Computed values

According to revTPSS, the $\mathrm{Au_{Hg}}$ defect in defect chalcopyrite HgIn$_{2}$Se$_{4}$ (on 1 of 5 sublattice sites) has a calculated width of the largest electronic gap close to E$_{F}$ of 0.548 eV and a calculated gap between the highest occupied and lowest unoccupied levels of 0.000 eV. In experiments on undoped HgIn2Se4 (I-4), the band gap is 1.58 eV (experimental column of Table 2).
At the HSE06@PBE level, the $\mathrm{V_{O}}^{0}$ defect in SnO$_{2}$ (P3$_{2}$21, #154) (27-atom simulation cell) shows a calculated width of the largest electronic gap close to E$_{F}$ of 3.233 eV and a calculated gap between the highest occupied and lowest unoccupied levels of 3.233 eV. In the lab, undoped SnO2 (P42/mnm) shows a band gap of 3.6 eV (300 K, optical).
According to LDA, Zr3GeO8 (I-42m) has a calculated width of the largest electronic gap close to E$_{F}$ of 3.995 eV and a calculated gap between the highest occupied and lowest unoccupied levels of 3.995 eV.
At the PBE level, AgCuO (Cmme, #67) shows a calculated width of the largest electronic gap close to E$_{F}$ of 0.241 eV and a calculated gap between the highest occupied and lowest unoccupied levels of 0.241 eV.
According to RPBE, FeSi-type OsSi (P2$_{1}$3, #198) has a calculated width of the largest electronic gap close to E$_{F}$ of 0.568 eV and a calculated gap between the highest occupied and lowest unoccupied levels of 0.568 eV. Experimentally, it has a band gap of 0.34 eV (cubic).
According to rev-vdW-DF2, the $\mathrm{S_{P}}^{0}$ defect in MnPS$_{3}$ (C2/m, #12) (30-atom simulation cell) has a calculated width of the largest electronic gap close to E$_{F}$ of 0.291 eV and a calculated gap between the highest occupied and lowest unoccupied levels of 0.291 eV. Measurements on undoped MnPS3 (C2/m) find a band gap of 3.0 eV.
According to PBE+D3(BJ), the $\mathrm{V_{Se}}^{0}$ defect (site 4 of 4) in HfSSe (Pm, #6) (24-atom simulation cell) (remark: doubtful: the moment doesn't fit the electron count, so bands are partly filled on this k-mesh) has a calculated width of the largest electronic gap close to E$_{F}$ of 0.336 eV and a calculated gap between the highest occupied and lowest unoccupied levels of 0.000 eV.
At the PBEsol level, the $\mathrm{Hf_{Ti}}$ defect in tetragonal PbTiO$_{3}$ (on 1 of 6 sublattice sites) shows a calculated width of the largest electronic gap close to E$_{F}$ of 1.843 eV and a calculated gap between the highest occupied and lowest unoccupied levels of 1.843 eV.
According to PBE, the $\mathrm{Co_{Pt}}$ defect in TiPtSi (F$\bar{4}$3m, #216) (on 1 of 8 sublattice sites) (remark: doubtful: the moment doesn't fit the electron count, so bands are partly filled on this k-mesh) has a calculated width of the largest electronic gap close to E$_{F}$ of 0.852 eV and a calculated gap between the highest occupied and lowest unoccupied levels of 0.000 eV.
According to PBE+D3(BJ), the $\mathrm{Te_{Se}}^{0}$ defect (site 3 of 3) in Mo$_{4}$S$_{3}$Se$_{3}$Te$_{2}$ (Pm, #6) (24-atom simulation cell) has a calculated width of the largest electronic gap close to E$_{F}$ of 0.501 eV and a calculated gap between the highest occupied and lowest unoccupied levels of 0.501 eV.
According to TPSS, a sheet of Sb$_{3}$GaSe$_{4}$Te$_{2}$ has a calculated width of the largest electronic gap close to E$_{F}$ of 0.477 eV and a calculated gap between the highest occupied and lowest unoccupied levels of 0.477 eV.
At the r2SCAN level, the $\mathrm{Br_{Se}}$ defect in Cd$_{3}$S$_{2}$Se (I$\bar{4}$m2, #119) (on 1 of 5 sublattice sites) shows a calculated width of the largest electronic gap close to E$_{F}$ of 1.317 eV and a calculated gap between the highest occupied and lowest unoccupied levels of 0.000 eV.
According to PBEsol, Al$_{6}$PAs$_{3}$Sb$_{2}$ (Pmm2, #25) has a calculated width of the largest electronic gap close to E$_{F}$ of 0.765 eV and a calculated gap between the highest occupied and lowest unoccupied levels of 0.765 eV.
At the vdW-DF level, the $\mathrm{Si_{Ga}}$ defect in In$_{5}$GaP$_{5}$Sb (P3m1, #156) (on 1 of 4 sublattice sites) (remark: doubtful: the moment doesn't fit the electron count, so bands are partly filled on this k-mesh) shows a calculated width of the largest electronic gap close to E$_{F}$ of 0.271 eV and a calculated gap between the highest occupied and lowest unoccupied levels of 0.000 eV.
According to PBE+D3(BJ), the $\mathrm{V_{N}}^{0}$ defect in Mg$_{3}$NF$_{3}$ (Pm$\bar{3}$m, #221) (28-atom simulation cell) has a calculated width of the largest electronic gap close to E$_{F}$ of 3.609 eV and a calculated gap between the highest occupied and lowest unoccupied levels of 0.000 eV.
According to HSE06, HfZrTiGeO$_{8}$ (I$\bar{4}$, #82) has a calculated width of the largest electronic gap close to E$_{F}$ of 4.844 eV and a calculated gap between the highest occupied and lowest unoccupied levels of 4.844 eV.